HSE06 gives InGaAlAs3 (space group P3m1, no. 156) a computed widest band gap in the vicinity of the Fermi level of 0.767 eV and a computed HOMO-LUMO gap of 0.767 eV.
HSE06@PBE gives GaBAs2 (space group R3m, no. 160) a computed widest band gap in the vicinity of the Fermi level of 1.091 eV and a computed HOMO-LUMO gap of 1.091 eV.
PBEsol predicts that NaTaN2 (space group R-3m, no. 166) has a computed widest band gap in the vicinity of the Fermi level of 1.229 eV and a computed HOMO-LUMO gap of 1.229 eV.
r²SCAN predicts that Al substituting for Ge in SnGeO4 (space group Pc) (1 in 4) has a computed widest band gap in the vicinity of the Fermi level of 2.530 eV and a computed HOMO-LUMO gap of 0.562 eV.
BLYP+D3 predicts that chalcopyrite magnesium silicon nitride has a computed widest band gap in the vicinity of the Fermi level of 3.716 eV and a computed HOMO-LUMO gap of 3.716 eV. Experimentally, MgSiN2 (Pna21) has a band gap of 5.6 eV (X-ray emission and absorption).
r²SCAN gives a neutral iodine monovacancy (VI) in Cs3RbBr2I2 (space group R-3m, no. 166) (32-site supercell) a computed widest band gap in the vicinity of the Fermi level of 3.689 eV and a computed HOMO-LUMO gap of 0.332 eV.
r2SCAN+rVV10 gives a neutral S interstitial in CuBiSCl2 (space group Cmcm) (30-atom cell) a computed widest band gap in the vicinity of the Fermi level of 1.023 eV and a computed HOMO-LUMO gap of 1.023 eV. Experimentally, undoped CuBiSCl2 (orthorhombic Cmcm) has a band gap of 1.25 eV (powder, UV-vis-NIR diffuse reflectance).
PBE0@PBE predicts that a neutral aluminum-on-gallium antisite defect (AlGa) (site 4 of 4) in Ga2Al2P3As (space group Pm, no. 6) (32-site supercell) has a computed widest band gap in the vicinity of the Fermi level of 2.624 eV and a computed HOMO-LUMO gap of 2.624 eV.